Simulation summary

| Formula | Symmetry | Case | experiment | Theory | Remark | Computed electronic band gap [eV] |
|---|---|---|---|---|---|---|
| Au<sub>3</sub>Al<sub>2</sub>GaTe<sub>6</sub> | Cm, #8 | - | - | DFT (PBE) | - | 0.00 |
| SiGe | Amm2, #38 | -1.2% biaxial strain in the (100) plane | Si0.5Ge0.5 (alloy, amorphous): optical gap 1.45 eV (film, hydrogenated a-Si,Ge:H, about 50 at.% Ge, glow discharge, Tauc plot) | PBE0 | - | 1.70 |
| B20 MnSi | P2<sub>1</sub>3, #198 | +2% uniaxial strain along [110] | unstrained MnSi (P213): band gap 0 eV (a metal, no gap) | DFT (PBE) | - | 0.00 |
| PtPF | P3m1, #156 | at 2 GPa | - | GW (G₀W₀@PBE) | - | 1.04 |
| SiSn | Pmma | - | - | PBE0 | - | 0.33 |
| PbTl<sub>2</sub>C<sub>2</sub> | P-3m1, #164 | - | - | rev-vdW-DF2 | - | 0.00 |
| InGaP<sub>2</sub> | Pmn2<sub>1</sub>, #31 | -0.75% biaxial strain in the (001) plane | unstrained Ga0.5In0.5P (alloy, F-43m): band gap 1.9 eV (298 K, direct, random alloy (disordered Ga/In)) | DFT (PBE) | - | 0.84 |
| Sr3Ti2SnO9 | P4/mmm | - | - | r2SCAN meta-GGA | - | 2.29 |
| Pb<sub>2</sub>GeSn | P3m1, #156 | at 4 GPa | - | DFT (PBE) | - | 0.00 |
| YScO3 | P63/mmc | - | YScO3 (phase not stated): band gap 5.8 eV (film, co-sputtered on Ge) | LAK | - | 3.74 |
| HfTaAl<sub>3</sub>C<sub>4</sub> | P-6m2, #187 | +0.8% uniaxial strain along [1-100] | - | DFT (PBEsol) | - | 0.00 |
| MgZn<sub>3</sub>S<sub>4</sub> | P3m1, #156 | +0.75% biaxial strain in the (0001) plane | Zn0.75Mg0.25S (alloy, P63mc): band gap 3.95 eV (film, 300 K, optical transmission) | HSE06 hybrid DFT | - | 3.56 |
| SrCu2Ga | R-3m | +1% uniaxial strain along [0001] | - | r2SCAN+rVV10 | - | 0.00 |
| Y<sub>2</sub>InN<sub>3</sub> | P-3m1, #164 | on the lattice of Sc2InN3 | - | mBJ | - | 2.00 |
| PAsO<sub>4</sub> | Pnma, #62 | -1% biaxial strain in the (100) plane | - | HSE06@PBE | - | 6.51 |
| MnS | Cmc2<sub>1</sub>, #36 | - | - | DFT (PBEsol) | - | 1.14 |
| TaPt<sub>3</sub>S<sub>6</sub>Se<sub>2</sub> | P2/m, #10 | -1% biaxial strain in the (100) plane | - | GFN1-xTB (tight binding) | - | 0.00 |
| w-BN | P6<sub>3</sub>mc, #186 | +2.4% biaxial strain in the (0001) plane | unstrained BN (phase not stated): band gap 5.9 eV (298 K) | GW (G₀W₀@PBE) | - | 6.91 |
| In<sub>2</sub>GaAl<sub>3</sub>N<sub>6</sub> | Cm, #8 | -0.75% biaxial strain in the (001) plane | - | HSE06@PBE | - | 2.57 |
| GeP | - | sheet, +1.5% biaxial strain in its plane | - | HSE06 hybrid DFT | - | 2.39 |
| CdHgSe<sub>2</sub> | P4/mmm, #123 | started as Amm2 | - | DFT (PBEsol) | - | 0.00 |
| CaMn2As2 | P-3m1 | -1% biaxial strain in the (0001) plane | - | DFT (PBE) | - | 0.00 |
| Pd<sub>3</sub>Ni<sub>3</sub>Mn<sub>2</sub>N<sub>2</sub> | P4mm, #99 | -0.8% uniaxial strain along [001] | - | DFT (PBE) | - | 0.00 |
| CoTiF<sub>6</sub> | Fm-3m, #225 | -4.5% biaxial strain in the (001) plane, other dimensions held | - | HSE06 hybrid DFT | not the ground state | 2.87 |